compound	symmetry	case	measured	theory	remark	result
C$_8$H$_2$I$_4$O$_4$	C2/m	at 4.5 GPa	-	r²SCAN+D3(BJ)	-	volume 15.1 Å³ per atom
Cd$_5$Pb$_3$S$_7$Te	Cm	-	-	PBEsol	-	calculated smallest direct gap 1.721 eV
Ba2GaNbO6	P4/mmm	-2.4% uniaxial strain along [100]	-	TASK	-	calculated smallest direct gap 2.036 eV
Ga5Sn2	C2/m	-	-	PBEsol	-	density 6.771 g/cm³; mean distance to the nearest neighbour 2.811 Å; lattice constant a 8.810 Å; lattice constant b 4.996 Å; lattice constant c 6.650 Å; β of the conventional cell 100.9 °
Sc3Se2S	Immm	-	-	MACE-MPA-0 (machine-learned potential)	-	volume 19.6 Å³ per atom
FeNiB$_2$	Amm2	-	-	LDA	-	density of states within about 0.2 eV of the Fermi level 0.533 states/eV per atom; mean Fermi velocity 2.527 10⁵ m/s; spin polarisation near the Fermi level -5.10 %; largest spin moment on one atom 0.710 μB
Nb$_2$ZrSeTe$_5$	P3m1	(0001) biaxial strain, ε$_∥$ = +2.4%, ε$_⊥$ = 0	-	r²SCAN+D3(BJ)	-	mean distance to the nearest neighbour 2.806 Å; shortest distance from Nb to its first shell of neighbours 2.650 Å; longest distance from Nb to its first shell of neighbours 2.842 Å
bismuth(III) telluride	P$\bar{3}$m1	(0001)-plane biaxial strain: +1%	unstrained Bi2Te3 (tetradymite, R-3m): electron mass = 0.58 m_e (density-of-states)	HSE06+D3	-	mean electron mass 0.13 electron masses
Y$_2$FeAu	P4/mmm	-	-	HSE06	doubtful	density of states within about 0.2 eV of the Fermi level 0.445 states/eV per atom; largest spin moment on one atom 2.729 μB
ZnSc4As4S	R3m	-	-	HSE06	-	energy of formation -1.04 eV per atom
CO2	Pnma	at 3 GPa	CO2 (Pa-3) at ambient pressure: volume = 14.82 Å³/atom (150 K, diffraction)	rev-vdW-DF2	-	volume 12.0 Å³ per atom
Sc$_3$SbTe$_2$	C2/m	C2/m ordering	-	vdW-DF2	doubtful: it includes the strain energy of another functional's geometry	energy relative to the Immm order -2.025 meV/atom
NaMoIn$_2$F$_6$	Fm$\bar{3}$m	-	-	PBEsol	doubtful	hole mass (harmonic mean over directions) 7.121 m_e
VCuAl	P4/nmm	-1.5% biaxial strain in the (100) plane	-	PET-OMAD-S (machine-learned potential)	-	volume 13.0 Å³ per atom
ZnGa$_2$SnO$_6$	R3	+3% uniaxial strain parallel to [11$\bar{2}$0]	-	HSE06	-	calculated band gap 3.59 eV
Co$_2$HfZr$_2$S$_8$	C2/m	with the lattice vectors of Mn$_2$HfZr$_2$S$_8$	-	PBEsol+DMFT	-	largest lasting moment of a d shell in the paramagnet 1.127 μB; largest instantaneous moment of a d shell 1.588 μB; mass enhancement of the quasiparticles 3.938
In3GaAl2As6	Cm	+2.4% biaxial strain in the (001) plane	-	TASK	-	mean electron mass 0.09 electron masses
TaWS5	C2/c	-	-	r2SCAN	-	density 5.803 g/cm³; mean distance to the nearest neighbour 2.329 Å; lattice constant a 10.14 Å; lattice constant b 7.407 Å; lattice constant c 8.707 Å; β of the conventional cell 113.3 °
Cd2Al	Immm	-	-	SevenNet-l3i5 (machine-learned potential)	doubtful: it relaxed to a cell whose proportions differ from the given one's by over 8%	volume 21.4 Å³ per atom
BaCoCu2	R-3m	-	-	HISS	doubtful: the cell isn't fully relaxed	volume 22.7 Å³ per atom
C8H6N2S6	P21/c	at 1.5 GPa	-	PET-OMat-S+D3(BJ) (machine-learned potential)	without LO-TO splitting	top optical phonon 3107 cm⁻¹
Rh$_2$Pt$_7$	Fmmm	-	-	AM05	-	density of states within about 0.2 eV of the Fermi level 1.899 states/eV per atom
CaSbO$_3$	R$\bar{3}$	-	-	PBE0	-	onset of strong absorption (10 per μm) 3.854 eV; reflectance at 589 nm 13.78 %; refractive index at 589 nm 2.180; extinction coefficient at 589 nm 0.000; refractive index at 193 nm 2.410; extinction coefficient at 193 nm 0.638
Sc$_4$TiCd$_5$	P4/mmm	-	-	PBEsol	-	density of states within about 0.2 eV of the Fermi level 1.099 states/eV per atom; spin polarisation near the Fermi level -2.65 %; largest spin moment on one atom 0.394 μB